First-principles data

With r2SCAN meta-GGA, we obtain for NiCo2SiGe (space group P-6m2) (at 3 GPa) a cell volume per atom of 11.8 Å³/atom.
Calculations on stannite Cu2HgSnTe4 with DFT-LDA yield a cell volume per atom of 29.1 Å³/atom.
With r2SCAN meta-GGA, we obtain for Hf2Se (space group P6_3/mmc) a cell volume per atom of 20.9 Å³/atom.
With r2SCAN meta-GGA, we obtain for TiRh4Zn2Ge (space group P4/mmm) a cell volume per atom of 13.6 Å³/atom.
With HSE12s, we obtain for Y2TeSe (space group R3m) (+1.5% uniaxial strain along [11-20]) a cell volume per atom of 26.4 Å³/atom.
With r2SCAN meta-GGA, we obtain for WGe (space group P213) (-4.5% uniaxial strain along [111]) a cell volume per atom of 15.1 Å³/atom.
Calculations on Ti4ZnInC2 (space group P-6m2) with DFT-LDA yield a cell volume per atom of 13.7 Å³/atom.
With r²SCAN+D3(BJ), we obtain for Bi2Te2Se (space group C2/m) a cell volume per atom of 33.0 Å³/atom.
With PET-OMAD-S (machine-learned potential), we obtain for HgCN2 (space group R-3m) a cell volume per atom of 13.9 Å³/atom. In experiments on HgCN2 (P21/c), the volume is 15.25 Å³/atom (diffraction).
Calculations on VW2 (space group P-3m1) with LAK yield a cell volume per atom of 15.6 Å³/atom.
With PET-OMAD-S (machine-learned potential), we obtain for Sn2Ge2PAs3 (space group C2) a cell volume per atom of 24.4 Å³/atom.
With DFT (PBEsol), we obtain for Ba2WO5 (space group Pnma) a cell volume per atom of 15.0 Å³/atom.
With DFT-LDA, we obtain for ZnIn2SnP4 (space group I-42m) a cell volume per atom of 23.2 Å³/atom.
Calculations on ZrSSe (space group P3m1) (+2% biaxial strain in the (0001) plane) with rev-vdW-DF2 yield a cell volume per atom of 24.6 Å³/atom.
Calculations on InSbSe3 (space group Cmc21) (+3% uniaxial strain along [100]) with rVV10 yield a cell volume per atom of 28.0 Å³/atom.
Calculations on Pd2CuAl4 (space group P4/mmm) with DFT (PBEsol) yield a cell volume per atom of 15.0 Å³/atom.